* NiSO4·H2O [C2/c]: optB88-vdW (remark: in its own antiferromagnetic order) net magnetic moment 0.00 μB/atom
* C15 Pt$_2$Ho: PBE+D3 formation energy -1.09 eV/atom
* VNaSi$_2$O$_6$ [C2/c, No. 15]: PBEsol spin moment of V 1.46 μB
* Heusler Co2TiAl [Fm-3m]: HSE06 volume 12.7 Å³/atom
* ZrCuCsS$_3$ [Cmcm, No. 63], geometry optimized with r2SCAN: HISS calculated band gap 1.89 eV; vs experimental value: band gap 1.42 eV (diffuse reflectance)
* wurtz-stannite GaCd$_2$AgS$_4$: AM05 lattice constant a 8.097 Å, lattice constant b 6.907 Å, lattice constant c 6.588 Å; vs experimental value: a = 8.139, b = 6.939, c = 6.601 Å (293 K, diffraction, on the paper's own axes)
* hcp Tm [P63/mmc]: AM05 longitudinal speed of sound 3.07 km/s, transverse speed of sound 1.84 km/s, Debye temperature 197 K; vs experimental value: longitudinal speed of sound 3.02 km/s, transverse speed of sound 1.77 km/s, Debye temperature 200 K (compiled low-temperature limit)
* SnGa$_4$S$_7$ [Pc, No. 7]: r²SCAN+D4 formation energy -0.78 eV/atom